DFT results

Task: estimate the r²SCANh result for rock-salt potassium chloride (Fm-3m, cubic) (remark: without LO-TO splitting).
Answer: ω_max(Γ) 145 cm⁻¹
In the lab, it shows a highest zone-centre phonon of 145.4 cm⁻¹.

Q: What does optB88-vdW give for rock-salt potassium bromide (remark: without LO-TO splitting)?
A: The ω_max(Γ) is 122 cm⁻¹.
Measurements on KBr (Fm-3m) find a highest zone-centre phonon of 115 cm⁻¹ (film, far-infrared transmission).

Q: What does r²SCAN0 give for CoTiO3 (R-3) (remark: without LO-TO splitting)?
A: The ω_max(Γ) is 735 cm⁻¹.
As measured, it has a highest zone-centre phonon of 693 cm⁻¹ (ilmenite, single crystal, 300 K, polarized Raman scattering).

Q: What does r²SCANh give for orthorhombic potassium triniobate (Cmcm, orthorhombic) (remark: without LO-TO splitting)?
A: The ω_max(Γ) is 1013 cm⁻¹.

Q: What does HSEsol give for rhombohedral rubidium chlorate (R3m, rhombohedral) (remark: without LO-TO splitting)?
A: The ω_max(Γ) is 1014 cm⁻¹.

Q: What does r²SCAN+rVV10 give for pyrochlore yttrium dititanate (remark: without LO-TO splitting)?
A: The ω_max(Γ) is 792 cm⁻¹.

Task: estimate the HSEsol result for zero-dimensional perovskite Cs4PbBr6 (R-3c) (remark: without LO-TO splitting).
Answer: ω_max(Γ) 125 cm⁻¹
As measured, Cs4PbBr6 (R-3c) has a highest zone-centre phonon of 126 cm⁻¹ (film, Raman spectroscopy).

Q: What does optB86b-vdW give for rutile SnO2 (P42/mnm) (remark: without LO-TO splitting)?
A: The ω_max(Γ) is 727 cm⁻¹.
Measurements on SnO2 (P42/mnm) find a highest zone-centre phonon of 782 cm⁻¹ (rutile, single crystal, B2g).

Task: estimate the optB86b-vdW result for wurtzite BeO (P63mc) (remark: without LO-TO splitting).
Answer: ω_max(Γ) 874 cm⁻¹
In the lab, it shows a highest zone-centre phonon of 1097 cm⁻¹ (bromellite, Raman).

Q: What does rev-vdW-DF2 give for perovskite potassium magnesium fluoride (Pm-3m, cubic) (remark: without LO-TO splitting)?
A: The ω_max(Γ) is 458 cm⁻¹.
Measurements on it find a highest zone-centre phonon of 498 cm⁻¹ (cubic perovskite, highest of three infrared-active f1u modes, infrared absorption).

Q: What does rev-vdW-DF2 give for HgTe (F-43m) (remark: without LO-TO splitting)?
A: The ω_max(Γ) is 102 cm⁻¹.
Experimentally, HgTe (zinc blende, F-43m) has a highest zone-centre phonon of 116 cm⁻¹ (film, 1.5 K, resonant Raman scattering).

Task: estimate the vdW-DF2 result for zinc-blende copper(I) chloride (F-43m, cubic) (remark: without LO-TO splitting).
Answer: ω_max(Γ) 99 cm⁻¹
When it is measured, the highest zone-centre phonon is 173 cm⁻¹ (single crystal, 80 K, Raman).

Task: estimate the DFT (PBE) result for AlB2-type magnesium diboride (remark: without LO-TO splitting).
Answer: ω_max(Γ) 686 cm⁻¹

Q: What does r²SCAN+rVV10 give for chalcostibite copper antimony disulfide (Pnma, orthorhombic) (remark: without LO-TO splitting)?
A: The ω_max(Γ) is 347 cm⁻¹.
As measured, CuSbS2 (chalcostibite, Pnma) has a highest zone-centre phonon of 335 cm⁻¹ (film, Raman).

Task: estimate the r²SCAN, harmonic result for Cs2HfF6 (P-3m1) (remark: without LO-TO splitting).
Answer: ω_max(Γ) 581 cm⁻¹

Q: What does optB88-vdW give for rock-salt LiCl (Fm-3m) (remark: without LO-TO splitting)?
A: The ω_max(Γ) is 194 cm⁻¹.
Experiment gives LiCl (Fm-3m) a highest zone-centre phonon of 201 cm⁻¹ (film, far-infrared transmission).

Task: estimate the BLYP result for monteponite (cadmium oxide) (remark: without LO-TO splitting).
Answer: ω_max(Γ) 204 cm⁻¹
When it is measured, the highest zone-centre phonon is 262 cm⁻¹ (rocksalt, infrared measurements).

Q: What does LAK give for B1 lithium hydride (remark: without LO-TO splitting)?
A: The ω_max(Γ) is 626 cm⁻¹.
Experimentally, it has a highest zone-centre phonon of 590.4 cm⁻¹ (zone-centre TO phonon).

Q: What does PBE+D3 give for cubic aluminum nitride (F-43m, cubic) (remark: without LO-TO splitting)?
A: The ω_max(Γ) is 654 cm⁻¹.
Experiment gives AlN (F-43m) a highest zone-centre phonon of 646 cm⁻¹ (film, infrared spectroscopic ellipsometry).

Q: What does r²SCAN0 give for tetragonal sodium thioantimonate (P-42_1c, tetragonal) (remark: without LO-TO splitting)?
A: The ω_max(Γ) is 412 cm⁻¹.

Q: What does r²SCAN0 give for rock-salt RbBr (Fm-3m) (remark: without LO-TO splitting)?
A: The ω_max(Γ) is 88 cm⁻¹.
When RbBr (Fm-3m) is measured, the highest zone-centre phonon is 88 cm⁻¹ (film, far-infrared transmission).

Task: estimate the DFT-LDA result for cubic neodymium zirconate (Fd-3m, cubic) (remark: without LO-TO splitting).
Answer: ω_max(Γ) 758 cm⁻¹

Task: estimate the PET-MAD, harmonic, on a structure that the potential relaxed and DFT didn't result for rock-salt barium selenide (Fm-3m, cubic) (remark: without LO-TO splitting).
Answer: ω_max(Γ) 109 cm⁻¹
Experimentally, it has a highest zone-centre phonon of 100 cm⁻¹ (infrared reflection TO mode).